Simulation summary

Hf3Zn2Sn (space group P4/mmm) by DFT-LDA => volume 18.0 Å³ per atom
intermetallic CuRh2Al (space group Fm-3m) by DFT-LDA => volume 12.5 Å³ per atom
CuAuCdSnTe4 (space group I-4) by revPBE0 => volume 32.3 Å³ per atom
Na2PbGeSe4 (space group Cm), (010)-plane biaxial strain: +2.25% by GGA-PBEsol => volume 24.7 Å³ per atom
intermetallic HfPtCu2 (space group P4/mmm) by HSE => volume 15.4 Å³ per atom
zinc diphosphide (space group Pna21) by HSE => volume 20.0 Å³ per atom; vs measured: ZnP2 (P43212): volume 19.82 Å³/atom (diffraction)
copper gallium telluride (space group Cm) by HSE => volume 27.8 Å³ per atom
Sr2H4SeS3 (space group Cm) by PET-MAD-S 1.6+D3(BJ) (machine-learned potential) => volume 22.3 Å³ per atom
Hf2TiS3Se3 (space group R3) by rVV10 => volume 23.2 Å³ per atom
BaPbLu4O8 (space group Amm2) by r²SCAN => volume 14.7 Å³ per atom
tantalum vanadium nitride TaV2N3 (space group P31m) by r²SCAN => volume 11.4 Å³ per atom
Mg3ZnTe4 (space group P-43m) by TM => volume 31.8 Å³ per atom